Simulation summary

Ti₃Ru₃IrPt₂Sn₃ in Imm2, no. 44, +2.25% uniaxial strain along [100], other dimensions held / DFT-PBEsol (remark: doubtful: the average over energy may be far from the value at the Fermi level itself, and can even change the other way) / density of states within about 0.4 eV of the Fermi level 0.418 states/eV per atom
Ti₅Fe in Cmmm, no. 65 / DFT-r2SCAN (remark: doubtful: two programs disagree under PBEsol) / density of states within about 0.2 eV of the Fermi level 1.026 states/eV per atom
Zr₂Ti₂Si₃GeTe₄ in Fmm2, no. 42 / DFT-PBEsol (remark: doubtful) / density of states within about 0.4 eV of the Fermi level 0.257 states/eV per atom
LuCu₂Si in Cmcm, no. 63, +2% biaxial strain in the (100) plane / TM / calculated band gap 0.00 eV
C₃H₉ISn in P2₁/m, no. 11 / vdW-DF-cx / calculated band gap 3.78 eV
MnFeF₆ in R3̄, no. 148 / DFT-r2SCAN (remark: not the ground state) / energy of formation -2.67 eV per atom
YTaN2O in Ima2 / DFT-r2SCAN / hole mass (harmonic mean over directions) 1.481 m_e / shear modulus (Hill average) 103.5 GPa / Young's modulus (Hill average) 268.3 GPa / energy relative to the P21/c structure 41.81 meV/atom / Poisson's ratio (Hill average) 0.296
GeO₂ in I4/m, no. 87 / DFT-HSE06 / calculated band gap 4.92 eV [expt.: GeO2 (rutile, P42/mnm): band gap 4.68 eV (10 K, optical absorption)]
La₃Sc₃P₂As₃Sb in Cm, no. 8 / DFT-PBEsol / volume 24.5 Å³ per atom
Hf₂Co₂Au in P4/mbm, no. 127 / DFT-HSE06 / density of states within about 0.2 eV of the Fermi level 0.477 states/eV per atom
CH₃Cl in Cmc2₁, no. 36 / optB88-vdW / volume 11.4 Å³ per atom
ScAuSn in Pnma, no. 62 / DFT-r2SCAN / volume 21.1 Å³ per atom [expt.: ScAuSn (F-43m): volume 22.04 Å³/atom (diffraction)]
Mn₂HfTeO₈ in Cmmm, no. 65 / HSE12s / largest spin moment on one atom 3.585 μB
Al₂In₂NPAs₂ in Pmm2, no. 25 / DFT-r2SCAN / volume 21.0 Å³ per atom
Ba₂SnIn in Cm, no. 8, -4.5% uniaxial strain along [100] / DFT-r2SCAN / density of states within about 0.2 eV of the Fermi level 0.657 states/eV per atom / mean Fermi velocity 3.665 10⁵ m/s / energy relative to the unstrained cell 11.18 meV/atom / uniaxial stress, positive in tension -1.616 GPa
Nb₄W₂CoPt in R3̄m, no. 166 / DFT-r2SCAN / volume 16.3 Å³ per atom
ZrNi2Ge in P63/mmc, +2.4% biaxial strain in the (0001) plane / DFT-PBEsol / volume 14.5 Å³ per atom
Sc₄SbTe₃ in Pmm2, no. 25 / DFT-r2SCAN / volume 25.8 Å³ per atom
Ga₄AlAs₅ in I4̄, no. 82, +0.5% biaxial strain in the (001) plane / DFT (LDA) / hole mass (harmonic mean over directions) 0.115 m_e / energy relative to the unstrained cell 0.399 meV/atom / mean in-plane stress, positive in tension 0.582 GPa
SnGe in F-43m / DFT-r2SCAN / volume 28.8 Å³ per atom
Ba₂Cu₄Sn₃Bi in P4̄m2, no. 115 / PET-OMat-S (machine-learned potential) (remark: without LO-TO splitting) / top optical phonon 154 cm⁻¹
Cs₂CdZnF₆ in Fm3̄m, no. 225 / DFT-r2SCAN / mean electron mass 0.43 electron masses
Zr₅Te₄ in I4/m, no. 87 / optB86b-vdW / calculated band gap 0.00 eV
ZrCoNi₂Al₄ in P4/mmm, no. 123 / DFT-HSE06 (remark: doubtful: it includes the strain energy of another functional's geometry) / energy of formation -0.46 eV per atom